hybrid DFT (HSE06) run on HfSn₂N₄ (#6), at the lattice parameters of GeSn₂N₄ finished: calculated energy band gap = 2.18 eV
DFT (PBE) run on TiSnS₄, two-dimensional (2D) nanosheet, strained +3% along both in-plane axes finished: avg. NN distance rNN = 2.508 Å, geometric thickness (center to center of the outermost atoms) = 2.811 Å, distance from tin to the closest atom in its first coordination shell = 2.574 Å, longest Sn–neighbour distance in the first coordination sphere = 2.659 Å
r2SCAN+D3(BJ) run on K₂SrH₂Br₂ (#123), at the lattice parameters of K₂CaH₂Br₂ finished: avg. NN distance rNN = 2.759 Å, mean distance between the strontium site and the 4 closest atoms = 2.255 Å
GFN1-xTB (tight binding) run on ordered Ge₀.₃₇₅Si₀.₆₂₅ (#25), +4.5% (001) biaxial strain finished: softest optical mode frequency at q = 0 (negative if unstable) = 85.61 cm^-1
vdW-DF-cx run on InScO₃ (#156) finished: electron effective mass = 0.34 m0
DFT (PBE) run on RuRhCo₂ (#8), +1% (010) biaxial strain finished: cell parameter a = 9.570 Å, cell length b = 2.629 Å, c lattice constant = 4.528 Å, crystallographic density Dx = 10.62 g/cm^3, avg. NN distance rNN = 2.563 Å, distance from cobalt to the closest atom in its first coordination shell = 2.541 Å
DFT (PBEsol) run on NiCu (P-6m2) (remark: doubtful) finished: DOS within ~0.2 eV of EF = 0.829 states/eV per atom
DFT (PBEsol) run on Na3V6N11 (P4bm), at 2.5 GPa finished: relative change in volume ΔV/V0 = -4.479 %
TPSS run on YNbO₄ (#4), -1% (001) biaxial strain finished: hole conductivity effective mass (directional harmonic mean) = 1.830 m0, strain energy = 2.503 meV per atom, average in-plane stress (tensile positive) = -3.175 GPa
EAM (force field) run on B2 NiAl (#221) finished: polycrystalline shear modulus in the Voigt-Reuss-Hill approximation = 24.29 GPa, E_Hill = 67.38 GPa, c11 = 104.1 GPa, c12 = 97.24 GPa, c44 = 65.39 GPa [experimental value: shear modulus = 71.5 GPa (polycrystal, 295 K), Young's modulus = 188 GPa, C11 = 212 GPa, C12 = 143 GPa (B2, single crystal, 298 K), C44 = 116.8 GPa (single crystal)]
DFT (PBE) run on NbCr₃Ni₂C (#227) finished: magnetic moment per atom = 0.00 Bohr magnetons per atom
PET-MAD-S 1.6 (machine-learned potential) run on ordered Hf₀.₅Ti₀.₅C (#123) finished: softest optical mode frequency at q = 0 (negative if unstable) = 204.7 cm^-1
PBE+U run on CrCo₃Ge₂O₈ (#74) finished: V/N = 10.9 Å³ per atom
PBE+U run on PbVP₂O₈ (#15) finished: magnetic moment per atom = 0.08 Bohr magnetons per atom
DFT (PBE) run on KIn2CAs (P4mm), on the lattice of KIn2CP (remark: doubtful) finished: DOS within ~0.2 eV of EF = 0.160 states/eV per atom
LAK run on CdSnO₃ (#12), (001) biaxial strain, ε∥ = -3%, ε⊥ = 0 (remark: doubtful) finished: hole conductivity effective mass (directional harmonic mean) = 4.087 m0
PBE+D3 run on Al4B4Sb5As3 (P3m1) (remark: doubtful: it includes the strain energy of another functional's geometry) finished: formation energy from the elements = 0.16 eV per atom
DFT (r2SCAN) run on ordered InP₀.₅As₀.₂₅Sb₀.₂₅ (#115) finished: calculated smallest valence-to-conduction band gap at the same k-point = 0.213 eV
PET-OMat-S (machine-learned potential) run on Pt₄B₃ (#15) finished: softest optical mode frequency at q = 0 (negative if unstable) = 38.65 cm^-1
SevenNet-l3i5 (machine-learned potential) run on Na₂Ca₆BiSbO₁₂ (#148) finished: formation energy from the elements = -2.26 eV per atom
DFT (PBEsol) run on Ru₂CoCu (#47), -1.5% (001) biaxial strain (remark: doubtful) finished: V/N = 11.9 Å³ per atom
SCAN run on wurtzite ZnSe (#186) finished: calculated smallest valence-to-conduction band gap at the same k-point = 1.875 eV [experimental value: band gap = 2.8 eV (wurtzite, 0 K, direct)]
HSE06@PBE run on ordered W₀.₅Mo₀.₅O₃ (#85), ε_[100] = -0.75%, uniaxial finished: calculated smallest valence-to-conduction band gap at the same k-point = 2.261 eV
hybrid DFT (HSE06) run on Si2GeSb4 (P21/m) finished: calculated energy band gap = 0.00 eV